Computed values

HSE gives substitutional Hg on the Cd site in perovskite CdCsF₃ (1 in 7) a computed widest gap near the Fermi level of 4.615 eV and a computed gap between filled and empty levels of 4.615 eV.
DD-RSH-CAM predicts that substitutional Mg on the Ca site in scheelite-type WCaO₄ (10% Mg) has a computed widest gap near the Fermi level of 7.469 eV and a computed gap between filled and empty levels of 7.469 eV.
r2SCAN+D3(BJ)-ATM gives substitutional In on the Cd site (site 2 of 2) in Zn₃CdO₄ (Pm) (1 in 4) a computed widest gap near the Fermi level of 0.472 eV and a computed gap between filled and empty levels of 0.000 eV. In the lab, Zn3CdO4 (alloy, P63mc) shows a band gap of 2.46 eV (film, near-band-edge luminescence).
r2SCAN+D3(BJ) predicts that Bi₂OS₂ (P4/nmm) has a computed widest gap near the Fermi level of 1.099 eV and a computed gap between filled and empty levels of 1.099 eV. Experimentally, Bi2OS2 (P4/nmm) has an optical gap of 0.99 eV (from a Tauc plot that assumes a direct transition, at an unstated temperature, by diffuse reflectance, on a powder).
optB88-vdW predicts that substitutional As on the Se site in Ag₂BaSiSe₂Te₂ (C2) (1 in 8) has a computed widest gap near the Fermi level of 0.685 eV and a computed gap between filled and empty levels of 0.000 eV.
HSE gives substitutional Cu on the Mg site (site 2 of 2) in Mg₂SiO₄ (P3̄m1) (1 in 12) a computed widest gap near the Fermi level of 3.732 eV, a computed gap between filled and empty levels of 3.732 eV, a net spin moment of the cell of 1 μB and a largest spin moment on one atom of 0.762 μB. Experiment gives undoped Mg2SiO4 (forsterite, Pnma) an optical gap of 7.5 eV (single crystal, onset of absorption, possibly excitonic, band gap may be higher, optical transmission).
GGA-PBEsol gives N substituting for O (site 2 of 5) in MgZn4O5 (R3m) (1 in 20) a computed widest gap near the Fermi level of 0.788 eV and a computed gap between filled and empty levels of 0.000 eV. Measurements on Mg0.2Zn0.8O (wurtzite, P63mc) find a band gap of 3.58 eV (film, 300 K, UV-Vis transmittance and reflectance).
r²SCAN gives VLuO₄ (C2/c) a computed widest gap near the Fermi level of 2.902 eV and a computed gap between filled and empty levels of 2.902 eV. In experiments on VLuO4 (I41/amd), the band gap is 3.79 eV (normal-incidence reflectance maximum).
r2SCANh predicts that InAlAsSb (P3m1) has a computed widest gap near the Fermi level of 0.825 eV and a computed gap between filled and empty levels of 0.825 eV.
HISS predicts that Se substituting for S (4-fold site) in Pb2CdS3 (Imm2) (1 in 15) has a computed widest gap near the Fermi level of 1.377 eV and a computed gap between filled and empty levels of 1.377 eV.
HSE gives substitutional I on the Te site in Mo₂SSe₂Te (P3m1) (1 in 4) a computed widest gap near the Fermi level of 1.034 eV and a computed gap between filled and empty levels of 0.000 eV.
revM11 predicts that substitutional Cd on the W site in triclinic WCuO₄ (1 in 4) (remark: not the ground state; doubtful) has a computed widest gap near the Fermi level of 6.479 eV. In experiments on undoped WCuO4 (P-1), the band gap is 2.3 eV.
r2SCAN+rVV10 gives a nanosheet of SnTi₂Hf₂S₁₀ a computed widest gap near the Fermi level of 0.927 eV and a computed gap between filled and empty levels of 0.927 eV.
WC predicts that a neutral S vacancy (site 1 of 3) in Cd6S5Se (C2) (36-atom cell) has a computed widest gap near the Fermi level of 1.462 eV and a computed gap between filled and empty levels of 1.462 eV.
HSE06+D3(BJ) predicts that a neutral Te interstitial in Hf3S2Se3Te (Cm) (27-atom cell) has a computed widest gap near the Fermi level of 0.874 eV and a computed gap between filled and empty levels of 0.874 eV.
HSE gives Al₆In₂AsSb₇ (P3m1) a computed widest gap near the Fermi level of 0.606 eV and a computed gap between filled and empty levels of 0.606 eV.
DD-RSH-CAM gives substitutional In on the Tl site in TlAgNa₂F₆ (R3) (1 in 4) a computed widest gap near the Fermi level of 6.007 eV and a computed gap between filled and empty levels of 6.007 eV.
PBEsol0 predicts that Zn₆Hg₂S₅Se₃ (R3m) has a computed widest gap near the Fermi level of 1.408 eV and a computed gap between filled and empty levels of 1.408 eV.
r²SCAN predicts that I substituting for S (site 2 of 3) in Cu2ZnSiS4 (Pmn21) (1 in 16) has a computed widest gap near the Fermi level of 0.935 eV and a computed gap between filled and empty levels of 0.414 eV. When undoped Cu2ZnSiS4 (orthorhombic, wurtzite-derived, Pmn21) is measured, the band gap is 3.04 eV.
r²SCAN predicts that substitutional Sn on the Al site (site 1 of 2) in Al₂Zn₃Se₆ (R3) (1 in 8) has a computed widest gap near the Fermi level of 0.839 eV and a computed gap between filled and empty levels of 0.350 eV.
HSE gives substitutional As on the Se site in a sheet of ZrSeTe (1 in 12) a computed widest gap near the Fermi level of 0.294 eV and a computed gap between filled and empty levels of 0.000 eV.
GW (G₀W₀@r2SCAN) predicts that Ga₇SeN₈ (Cm) (close pair) has a computed widest gap near the Fermi level of 1.879 eV and a computed gap between filled and empty levels of 1.879 eV.
r²SCAN predicts that a neutral O-site vacancy (site 1 of 3) in PbTiSr₂O₆ (P2₁/c) (40-atom cell) has a computed widest gap near the Fermi level of 1.566 eV and a computed gap between filled and empty levels of 1.566 eV.
HSE predicts that substitutional Sc on the In site in InAgMg₂Te₄ (I4̄2m) (1 in 5) has a computed widest gap near the Fermi level of 2.205 eV and a computed gap between filled and empty levels of 2.205 eV.